When rhombohedral Ni8P3 (space group R-3c) is calculated with r²SCAN+rVV10, the width of the photon-energy interval showing hyperbolic behaviour is 0.00 eV, the chroma in the L*a*b* color space is 10, the L* colour parameter is 80, the a* value is -1, the b* component in CIE L*a*b* color space is 10 and the minimum plasma frequency over polarization directions is 1.32 eV. When rhombohedral Bi4Te3 (space group R-3m) is calculated with r²SCAN+rVV10, the volume is 35 Å³/atom. We ran r²SCAN on a (33-1) slab of monoclinic MgBe2Se3 (space group Cc) and found that its surface energy per unit area is 0.5 J m⁻². When tetragonal Cu2BeGeTe4 (space group I-4) is calculated with r²SCAN, the minimum Grüneisen parameter of zone-center modes above 50 cm⁻¹ is -0.78, the mode Grüneisen parameter of the highest-frequency zone-center phonon is 1.76, the pressure coefficient of the highest zone-center phonon frequency is 13.41 cm⁻¹ per GPa, the highest zone-centre vibrational wavenumber excluding the longitudinal-optical (LO) shift is 433 cm⁻¹, the Raman pressure coefficient ∂ω/∂p (highest-frequency Raman line) is 13.41 cm⁻¹ per GPa and the bulk modulus B under hydrostatic conditions is 57 GPa. When double perovskite Sr2MnMoO6 (space group P21/c) is calculated with r²SCAN+U, the maximum local moment m_max is 4.16 Bohr magnetons, the μ_0M_s is 0.00 T and the energy of the lowest non-ferromagnetic order relative to the ferromagnetic state is -14 meV per magnetic atom. Experimentally, it has an ordered moment of 4.17 μB (for Mn, 1.8 K, neutron powder diffraction). We ran r²SCAN on trigonal RbSbTeO6 (space group P312) and found that its net spin moment is 0.0 μ_B/atom. We ran HSE on Ba3Ga3TaSi2O14 (space group P321) and found that its calculated smallest direct gap is 5.74 eV and its calculated band-gap energy (incl. SOC) is 5.62 eV. We ran r²SCAN+rVV10 on K2CuNbS4 (space group Fddd) and found that its κL along the highest-κ direction at 300 K (r2SCAN, BTE) is 1.62 W m-1 K-1. We ran DD-RSH-CAM with spin-orbit coupling on russellite BWO and found that its calculated E_gap is 3.9 eV. We ran Eliashberg theory (on r²SCAN's linear response, with PBEsol's spin-orbit correction) on orthorhombic LuZrGe4 (space group Amm2) and found that its Sommerfeld constant from r2SCAN with any spin-orbit coupling correction included is 5.02 mJ/(mol K²), its Tc (anisotropic Eliashberg, r2SCAN, any SOC correction included) is 0.1 K, its electron-phonon coupling constant λ is 0.36, its isotropic Migdal–Eliashberg critical temperature is 0.1 K, its clean-limit λL (r2SCAN, SOC-corrected where applicable) is 55 nm and its clean-limit coherence length (r2SCAN, with any SOC correction) is 6049 nm. When BaLaAlO4 (space group P212121) is calculated with HSE, the BTE-calculated κ_latt in the direction of easiest heat flow at 300 K (DFT-HSE06) is 2.01 W m-1 K-1. We ran r²SCAN on cubic Y3Te3S (space group I4132) and found that its shear modulus is 32 GPa and its E-modulus is 78 GPa. When IrSbTe (space group P213) is calculated with HSE, the calculated smallest direct gap is 1.61 eV. We ran HSE on α-zinc pyrovanadate and found that its calculated E_gap is 4.0 eV. We ran r²SCAN on orthorhombic Ba2Ag3In2 (space group Cmcm) and found that its electron-phonon resistivity at 300 K is 53 μΩ·cm. We ran r²SCAN, with independent particles on orthorhombic zirconium digermanide (space group Cmcm) (gap: HSE06) and found that its thickness giving an optical density (OD) of 3 at a wavelength of 193 nm is 38 nm, its thin-film refractive index (n) at λ = 193 nm is 1.34 and its k_film(193 nm) is 2.87. When Ca2Sb2O7 (space group Imma) is calculated with r²SCAN+rVV10, the net spin moment is 0.0 μ_B/atom. We ran r²SCAN on CrB-type niobium monoboride (spin-orbit: if heavy) and found that its r2SCAN resistivity of a square wire of width 8 nm at 300 K, including any spin-orbit correction is 23.8 μΩ·cm. When trigonal TmAgTe2 (space group P-3m1) is calculated with r²SCAN+rVV10, the shear modulus is 22 GPa and the E-modulus is 59 GPa. We ran r²SCAN on orthorhombic ordered TiGa1.5Al0.5 (space group Cmmm) and found that its volume is 15 Å³/atom. When CaScTl (space group P63/mmc) is calculated with r²SCAN, the shear modulus is 36 GPa and the E-modulus is 86 GPa. We ran strained cells' levels (r²SCAN, without spin-orbit coupling) on tetragonal ScInS3 (space group I41/amd) (temperature: 600, bands: hse06, carriers: electrons, doping: 19) and found that its deformation potential Ξ of the conduction band is 0.4 eV. When tetragonal manganese distannide (space group I4/mcm) is calculated with r²SCAN, quasi-harmonic to first order, the r2SCAN-calculated average linear thermal expansivity at T = 300 K is 24.4 10⁻⁶/K, the average Grüneisen parameter at 300 K (r2SCAN) is 2.06 and the (∂P/∂T)_V at 300 K (r2SCAN) is 3.94 MPa/K. When AgAlGeSe4 (space group I-4) is calculated with strained cells' stresses (r²SCAN), the longitudinal (P-wave) modulus fed into AMSET is 61 GPa. When a (001) slab of orthorhombic barium metaniobate (space group Pmma) is calculated with r²SCAN (remark: perhaps lowered by a distortion), the surface energy per unit area is 0.8 J m⁻². We ran r²SCAN+rVV10 on monoclinic Bi2OSe2 (space group C2/m) and found that its κL along the highest-κ direction at 300 K (r2SCAN, BTE) is 4.08 W m-1 K-1. We ran r²SCAN on hexagonal LiNi6Si4 (space group P-6m2) (elements: Ni and Si) and found that its formation energy E_f of the most favorable Ni–Si swap defect is 2.18 eV. We ran r²SCAN+rVV10 on ScInTe3 (space group R3m) (temperature: 300) and found that its κL along the highest-κ direction at 300 K (r2SCAN, BTE) is 5.71 W m-1 K-1, its isotropic average of the lattice thermal conductivity tensor at 300 K without isotopic disorder (phonon Boltzmann equation, r2SCAN meta-GGA) is 4.33 W m-1 K-1, its proportion of heat-carrying phonon scattering due to four-phonon interactions in an r2SCAN BTE calculation at 300 K is 11.2 %, its phonon MFP at 50% of cumulative κL at 300 K from the Boltzmann transport equation with r2SCAN is 39.9 nm, its κ_lat along the a axis at 300 K from the phonon Boltzmann equation in r2SCAN is 5.71 W m-1 K-1 and its phonon thermal conductivity along b at 300 K from r²SCAN Boltzmann transport calculations is 5.71 W m-1 K-1. We ran Meep, on r²SCAN with the gap of HSE06 on spinel tricobalt tetrasulfide and found that its ER of the wire-grid polarizer (WGP) at 248 nm is 38.3 dB and its optical transmission through the wire-grid polarizer (WGP) at 248 nm is 43 %. We ran linear response in r²SCAN on monoclinic Ga4Se3S2 (space group C2/m) and found that its electron-phonon coupling constant λ is 0.61. We ran r²SCAN on monoclinic Pt4B3 (space group C2/c) and found that its volume is 13 Å³/atom. When triclinic Fe14O15 (space group P-1) is calculated with r²SCAN+U, the Λ50 (r2SCAN+U phonon BTE, 300 K) is 41.2 nm and the 4-phonon to total scattering rate ratio τ_4ph⁻¹/τ_tot⁻¹ for heat-carrying modes (phonon BTE, r2SCAN+U, 300 K) is 4.6 %.